Simulation summary

- tungsten (W) (space group Im-3m, No. 229), (110) surface, 4.5 Å film: PBE work function 4.6 eV [expt.: work function = 5.25 eV ((110) face, clean surface)]
- Ba2P (space group R-3m, No. 166), (10-11) surface, 15.6 Å film: WC (remark: doubtful: it includes the strain energy of another functional's geometry) surface energy 0.4 J/m²
- calcium nitride fluoride (Ca2NF) (space group R-3m, No. 166), neutral N vacancy (VN), 28-atom cell: PBE mean outward shift of the defect site's first shell of neighbours 0.118 Å, largest shift of a host atom 0.332 Å
- AlB2-type hafnium diboride (space group P6/mmm, No. 191), (11-20) surface, 9.4 Å film: PBEsol mean distance to the nearest neighbour 2.000 Å, distance between the film's outermost nuclei 7.932 Å, shortest distance between two atoms 1.727 Å
- lithium chloride (LiCl) (space group P63mc, No. 186), (11-20) surface, 11.8 Å film: PET-MAD-S 1.6 (machine-learned potential) surface energy 0.2 J/m²
- B-tantalum pentoxide, neutral O vacancy (VO) (site 2 of 3), 28-atom cell, Ta-rich: LDA (remark: doubtful: it includes the strain energy of another functional's geometry) formation energy 2.6 eV
- ZrO2 (space group P42/nmc), (100) surface, 5.4 Å film: HSE06@PBE calculated band gap 4.5 eV [expt.: bulk ZrO2 (tetragonal, P42/nmc): band gap = 5.8 eV]
- α-PtZr, (001) surface, 12.8 Å film: PBEsol work function 4.1 eV
- SrLiSb (space group Pnma, No. 62), (010) surface, 7.1 Å film: PBEsol (remark: doubtful: it includes the strain energy of another functional's geometry) surface energy 0.8 J/m²
- Sn9Si (space group R3m, No. 160), Al substituting for Sn (AlSn) (site 1 of 9), 3.7% Al: PBEsol (remark: doubtful) density of states within about 0.4 eV of the Fermi level 0.136 states/eV per atom
- ZrHf4Se10 (space group C2/m, No. 12), freestanding sheet, 2 layers: r²SCAN+D3(BJ) (remark: doubtful) mean electron effective mass 0.39 electron masses
- Mg2GeSiN4 (space group Pc): r²SCAN calculated widest gap near the Fermi level 4.060 eV, calculated gap between filled and empty levels 4.060 eV
- Si2GeN4 (space group P21/m, No. 11), O substituting for N (ON) (site 4 of 4), 1 in 16: LDA lattice constant a 7.780 Å, lattice constant b 2.947 Å, lattice constant c 7.899 Å, mean distance from the doped site to its 3 nearest neighbours 1.884 Å, change in volume per atom 1.726 %
- potassium hexafluoroarsenate (KAsF6) (space group R-3, No. 148): r²SCAN volume 14 Å³ per atom [expt.: volume = 14.17 Å³/atom (291 K, diffraction)]
- Sb2SeSTe (space group Pm, No. 6): LDA (remark: doubtful: it includes the strain energy of another functional's geometry) formation energy -0.2 eV per atom
- Pb2Ag4SiGeS8 (space group C2, No. 5): PBEsol calculated band gap 0.0 eV
- Cd6SSe5 (space group Cm), neutral Cd vacancy (site 2 of 6), 24-atom cell, from the pure elements: PET-OMat-S+D3(BJ) (machine-learned potential) formation energy 3.5 eV
- Hf4C3N (space group R-3m, No. 166), under -0.5% of biaxial strain in the (0001) plane ({111} on the underlying cubic axes): LDA density of states within about 0.4 eV of the Fermi level 0.157 states/eV per atom
- Sc2Si3N4O3 (space group P-421m, No. 113): MACE-MPA-0 (machine-learned potential) formation energy -2.0 eV per atom
- gamma-cesium lead iodide (space group Pnma, No. 62), (010) surface, 7.3 Å film: HSEsol ionization potential 6.8 eV [expt.: CsPbI3 (orthorhombic perovskite, Pnma): ionisation energy = 6.25 eV (film, UPS with fitted band onset)]
- CuSe (space group Pmmn), sheet, 1 layer: PBE+D3(BJ) cleavage energy 0.6 J/m²
- monoclinic GaAlO3, (100) surface, 17.7 Å film: PBE ionization potential 7.0 eV
- WVN2 (space group Imm2, No. 44): LDA density of states within about 0.4 eV of the Fermi level 0.477 states/eV per atom
- MoHfN2 (space group P-6m2, No. 187): BLYP (remark: doubtful: it includes the strain energy of another functional's geometry) formation energy -0.9 eV per atom